First-principles data

PW91 run on Ta3AlC2 MAX phase, +2.4% biaxial strain in the (10-10) plane finished: DOS near E_F (about ±0.4 eV) = 0.224 states/eV per atom
DFT (PBE) run on WMoSe4, nanosheet, +2.25% uniaxial strain in its plane, at right angles to a shortest lattice vector finished: valence band maximum below the vacuum level = 5.27 eV
PET-OMat-S (machine-learned potential) run on VSi3C4 (P3m1) finished: lowest zone-center optical phonon frequency (negative if imaginary) = 119.8 cm^-1
SevenNet-0 (machine-learned potential) run on Mg2Ni2Sn (P4/mbm) finished: G_H = 21.28 GPa, Hill Young's modulus E_H = 59.09 GPa, C11 = 127.5 GPa, C12 = 96.38 GPa, C13 = 72.47 GPa, C33 = 90.23 GPa
HSEsol run on RbCuAlN2 (P-4m2), +1% biaxial strain in the (001) plane finished: net magnetization = 0.20 μB per atom
CHGNet 0.3.0 (machine-learned potential) run on GeTe (P63/mmc) finished: energy relative to the rock-salt phase = 25.30 meV atom⁻¹
GFN1-xTB (tight binding) run on titanium dioxide (TiO2) (Pnma), +1.5% shear strain between [100] and [001] (remark: doubtful: it relaxed to a cell whose proportions differ from the given one's by over 8%) finished: lowest zone-center optical phonon frequency (negative if imaginary) = 16.71 cm^-1
DFT (PBE) run on α-cesium lead iodide, at 1 GPa (remark: without LO-TO splitting) finished: highest optical phonon frequency at Γ = 85 cm^-1
DFT (PBEsol) run on Li2TaSbO6 (R3), +1.2% biaxial strain in the (11-20) plane finished: ε_zz (z normal to the (11-20) plane) = -0.678 %
DFT (PBEsol) run on Ca2InSb (Amm2) finished: volume = 29.3 Å3/atom
PBE+D3(BJ) run on cubic indium phosphide (F-43m), +0.8% uniaxial strain along [001] (remark: without LO-TO splitting) finished: highest optical phonon frequency at Γ = 296 cm^-1; vs expt.: unstrained InP (zincblende, F-43m): highest zone-centre phonon 308.2 cm⁻¹ (4.2 K, quoted from earlier work)
DFT (PBEsol) run on rock-salt silicon carbide, +3% biaxial strain in the (001) plane finished: volume = 8.5 Å3/atom; vs expt.: unstrained SiC (R3m): volume 10.36 Å³/atom (diffraction)